AlPbTe [R-3m] by rev-vdW-DF2 => volumetric mass density 6.191 g/cc, mean nearest-neighbour (NN) spacing 2.739 Å, lattice constant a 3.954 Å, c 42.99 Å, average nearest-neighbor distance at the 4-coordinate Al site 2.720 Å
Ca3SiS [P3m1] by DFT-PBEsol (remark: doubtful) => static dielectric constant κ 21.5
rock-salt LiBr, at p = 3 GPa by HSE06@PBE => computed electronic band gap 6.61 eV [measured: LiBr (Fm-3m) at ambient pressure: band gap = 7.6 eV]
MnGeO3 [R3c], at 10 GPa by PET-OMat-S (machine-learned potential) (remark: not the ground state) => V/N 9.8 Å³ per atom [measured: MnGeO3 (Pbca) at ambient pressure: volume = 12.07 Å³/atom (diffraction)]
InGaSe2 [I222] by SevenNet-l3i5 (machine-learned potential) => lowest optical-branch frequency at the BZ center (negative for an imaginary mode) -60.07 1/cm
Sn2Ge5Si [P3m1], -0.8% (0001) biaxial strain by DFT-PBEsol => V/N 25.0 Å³ per atom
NbWSe3Te [P3m1], -1% (0001) biaxial strain by rev-vdW-DF2 => density of states within about 0.2 eV of the Fermi energy 0.513 states/eV per atom, strain energy per atom 2.740 meV/atom, half-trace of the in-plane stress tensor (compression negative) -1.880 GPa
WMoGe2Si2 [Amm2] by DFT-PBE => density of states within about 0.2 eV of the Fermi energy 0.153 states/eV per atom